According to PET-MAD-S 1.6 (machine-learned potential), Ca4HgTe4S in Immm (remark: without LO-TO splitting) has a top zone-centre optical mode of 244 cm⁻¹.

According to r2SCAN+D3(BJ), C7H3ClN2O2 in P-1 (at 1.5 GPa) (remark: doubtful) has a m_e* of 7.19 mₑ.

According to HSEsol, Lu2S3 in Pnma (+2% [001] uniaxial strain, lateral dimensions fixed) has a calculated bandgap of 1.52 eV. In experiments on unstrained Lu2S3 (R-3c), the band gap is 3.44 eV (295 K, optical absorption edge).

According to N12, ordered CdHf0.5Ti0.5O3 in R3 (-1.5% uniaxial strain parallel to [0001]) (remark: doubtful) has a m_e* of 1.88 mₑ.

At the DFT-PBEsol level, MgHg2STe2 in Cm shows a bulk modulus K of 44 GPa.

According to HISS, C10H24N2NiO6 in C2 has a net magnetic moment μ of 0.05 Bohr magnetons per atom.

At the r2SCAN+rVV10+SOC level, C2H18ZnN2O12S2 in P-1 (at 1 gigapascals) shows an average volume per atom of 8.0 A^3/atom.

According to MACE-MPA-0 (machine-learned potential), NaAgGa2Se4 in I-42m (remark: without LO-TO splitting) has a top zone-centre optical mode of 233 cm⁻¹.